Computed values

WGeSi (I4mm) was studied in r2SCAN+rVV10, where its near-Fermi-level density of states (DOS, window half-width ≈ 0.4 eV) equals 0.146 states/eV per atom. ZrSnSe2S2 (Pm) (1/1 superlattice) was studied in r2SCAN+rVV10, where its near-Fermi-level density of states (DOS, window half-width ≈ 0.4 eV) equals 0.125 states/eV per atom. Zr2NbNiSi4 (Pm) was studied in PBE, where its near-Fermi-level density of states (DOS, window half-width ≈ 0.4 eV) equals 0.469 states/eV per atom. hcp Hf was studied in PBEsol, where its near-Fermi-level density of states (DOS, window half-width ≈ 0.4 eV) equals 0.922 states/eV per atom. TaTiCo4Al2 (P4/mmm) (1 + 1 superlattice) was studied in PBE, where its near-Fermi-level density of states (DOS, window half-width ≈ 0.4 eV) equals 0.760 states/eV per atom. Within PW91, CoCuAl2 (P4/mmm) is found to have a near-Fermi-level density of states (DOS, window half-width ≈ 0.4 eV) of 0.409 states/eV per atom, a spin polarisation in the vicinity of the Fermi level of 1.01 % and a maximum site-projected spin moment of 0.417 Bohr magnetons. Within WC, TaInSeS (Pmm2) (1/1 superlattice) is found to have a near-Fermi-level density of states (DOS, window half-width ≈ 0.4 eV) of 0.362 states/eV per atom. NiAs-type NiBi (P63/mmc) was studied in LAK, where its near-Fermi-level density of states (DOS, window half-width ≈ 0.4 eV) equals 0.618 states/eV per atom. Y2Ag2MgSn (P3m1) (2 + 2 superlattice) was studied in PBE, where its near-Fermi-level density of states (DOS, window half-width ≈ 0.4 eV) equals 0.713 states/eV per atom. V3Mn3Sn2 (P-6m2) was studied in PBE, where its near-Fermi-level density of states (DOS, window half-width ≈ 0.4 eV) equals 0.878 states/eV per atom, its spin polarisation in the vicinity of the Fermi level equals 8.44 % and its maximum site-projected spin moment equals 1.505 Bohr magnetons. Within LDA, B1 HfC is found to have a near-Fermi-level density of states (DOS, window half-width ≈ 0.4 eV) of 0.150 states/eV per atom. LaPd2Ge2 (I4/mmm) was studied in PBE, where its near-Fermi-level density of states (DOS, window half-width ≈ 0.4 eV) equals 0.585 states/eV per atom. Within vdW-DF-cx, MnFe2Co (Pmmm) is found to have a near-Fermi-level density of states (DOS, window half-width ≈ 0.4 eV) of 1.054 states/eV per atom, a spin polarisation in the vicinity of the Fermi level of 37.38 % and a maximum site-projected spin moment of 2.420 Bohr magnetons. Within r2SCAN, MnP-type PdSi is found to have a near-Fermi-level density of states (DOS, window half-width ≈ 0.4 eV) of 0.240 states/eV per atom. ordered Ti2PI0.5Br0.5 (P-6m2) (2/2 superlattice) was studied in PBE, where its near-Fermi-level density of states (DOS, window half-width ≈ 0.4 eV) equals 0.619 states/eV per atom. Within PW91, NbMoNi6 (P21/m) (2/2 superlattice) is found to have a near-Fermi-level density of states (DOS, window half-width ≈ 0.4 eV) of 0.787 states/eV per atom. Al2MnNi (P4/mmm) was studied in LDA, where its near-Fermi-level density of states (DOS, window half-width ≈ 0.4 eV) equals 0.510 states/eV per atom, its spin polarisation in the vicinity of the Fermi level equals -12.93 % and its maximum site-projected spin moment equals 2.441 Bohr magnetons. AlVSe4 (P2/m) was studied in r2SCAN, where its near-Fermi-level density of states (DOS, window half-width ≈ 0.4 eV) equals 0.425 states/eV per atom, its spin polarisation in the vicinity of the Fermi level equals 41.07 % and its maximum site-projected spin moment equals 0.878 Bohr magnetons. Within LDA, ordered Ta2Mo0.5W0.5Co (P4/nmm) (2/2 superlattice) is found to have a near-Fermi-level density of states (DOS, window half-width ≈ 0.4 eV) of 0.824 states/eV per atom, a spin polarisation in the vicinity of the Fermi level of 12.57 % and a maximum site-projected spin moment of 0.772 Bohr magnetons. ordered PdSi0.5Ge0.5 (P21/c) (2/2 superlattice) was studied in optB88-vdW, where its near-Fermi-level density of states (DOS, window half-width ≈ 0.4 eV) equals 0.312 states/eV per atom. TaNbN2 (P321) was studied in PBEsol, where its near-Fermi-level density of states (DOS, window half-width ≈ 0.4 eV) equals 0.122 states/eV per atom. In2Ga2P2BiSb (P3m1) (1 + 1 superlattice) was studied in LDA, where its near-Fermi-level density of states (DOS, window half-width ≈ 0.4 eV) equals 0.231 states/eV per atom. Within WC, ZrVSiGe (Pmm2) is found to have a near-Fermi-level density of states (DOS, window half-width ≈ 0.4 eV) of 0.808 states/eV per atom. PdAuCu2Sn4 (P2/m) (1/1 superlattice) was studied in r2SCAN, where its near-Fermi-level density of states (DOS, window half-width ≈ 0.4 eV) equals 0.360 states/eV per atom. Within PBE, TaSnS4 (P2/m) is found to have a near-Fermi-level density of states (DOS, window half-width ≈ 0.4 eV) of 0.320 states/eV per atom. Al (Fm-3m) was studied in r2SCAN+rVV10, where its near-Fermi-level density of states (DOS, window half-width ≈ 0.4 eV) equals 0.351 states/eV per atom, its directionally averaged bare plasma frequency equals 12.35 eV and its orientation-averaged ρλ product equals 5.374 10⁻¹⁶ Ω m². Experiment gives it a plasma energy of 14.76 eV (Drude fit to measurements, epsilon infinity taken as 1) and a product of resistivity and mean free path of 7.6 10⁻¹⁶ Ω m² (single crystal, by Fuchs' model, residual resistivity against thickness). Within AM05, Y2In (P63/mmc) (remark: doubtful) is found to have a near-Fermi-level density of states (DOS, window half-width ≈ 0.4 eV) of 1.094 states/eV per atom. Within PBEsol, ordered AlAs0.5P0.5 (Pmmm) (3/3 superlattice) is found to have a near-Fermi-level density of states (DOS, window half-width ≈ 0.4 eV) of 0.329 states/eV per atom. Within PBEsol, PtAgCu2 (P4/mmm) is found to have a near-Fermi-level density of states (DOS, window half-width ≈ 0.4 eV) of 0.321 states/eV per atom. ordered Ru2ZnSn0.5Ge0.5 (P4/mmm) (3/3 superlattice) was studied in optB88-vdW, where its near-Fermi-level density of states (DOS, window half-width ≈ 0.4 eV) equals 1.001 states/eV per atom. ordered Hf0.5Ti0.5W0.5Mo0.5Si2 (Pm) (2/2 superlattice) was studied in PBE, where its near-Fermi-level density of states (DOS, window half-width ≈ 0.4 eV) equals 0.503 states/eV per atom. Within r2SCAN+rVV10, Ni2SeS (P-6m2) (3 + 3 superlattice) is found to have a near-Fermi-level density of states (DOS, window half-width ≈ 0.4 eV) of 0.714 states/eV per atom.